Calculated properties

crystal  symmetry  system  method  remark  result  experiment
TiSiC2  P3m1, No. 156  -  PBEsol  -  lattice constant a 3.205 Å; lattice parameter c 20.82 Å  -
CuPt-ordered GaAlAs2  R3m  neutral Ga vacancy, 28-atom cell, from the pure elements  PBEsol  -  energy of formation 3.58 eV  -
PtSeTe  P3m1, No. 156  Bi_Se center, 1/9 substitution  MS2  doubtful: the average over energy may be far from the value at the Fermi level itself, and can even change the other way  DOS within ~0.4 eV of E_F 0.299 states/eV per atom  -
TiNiSi2  Pmmn, No. 59  -  PET-OMat-S (machine-learned potential)  -  K_0 139 GPa  -
HfZrS3Se  P3m1, No. 156  neutral V_Hf center (next to 6 S), 36-atom supercell, referenced to the pure elements  PBE+D3(BJ)  -  energy of formation 7.30 eV  -
TaTe4  P4/mcc  -  PET-MAD-S 1.6 (machine-learned potential)  -  cell volume per atom 30.3 Å³/atom  TaTe4 (P4cc): volume 28.89 Å³/atom (diffraction)
ordered Mg0.875Zn0.125O  C2/m, No. 12  neutral V_O center (site 1 of 4), 32-atom supercell, referenced to the pure elements  LDA  doubtful: it includes the strain energy of another functional's geometry  energy of formation 7.43 eV  -
Sc2GaAlO6  R3, No. 146  Sn_Ga center, 1/4 substitution  PBE  -  computed largest gap near E_F 2.997 eV; computed ε(lowest unoccupied) − ε(highest occupied) 0.184 eV  -